| compound | symmetry | case | theory | computed band gap [eV] | experiment |
|---|---|---|---|---|---|
| Sr2CaMoO6 | Fm-3m | pressurized to 6 GPa | HSE06 hybrid DFT | 3.49 | Sr2CaMoO6 (P21/c) at ambient pressure: optical gap = 2.7 eV (at room temperature, from the onset of optical absorption) |
| antiperovskite Fe3RhN | - | (001)-plane biaxial strain: -1% | r2SCAN meta-GGA | 0.00 | - |
| GeSiO4 | Pmn21 | - | WC | 2.49 | - |
| InGaO2 | - | 2D sheet | PBE0@PBE | 2.30 | - |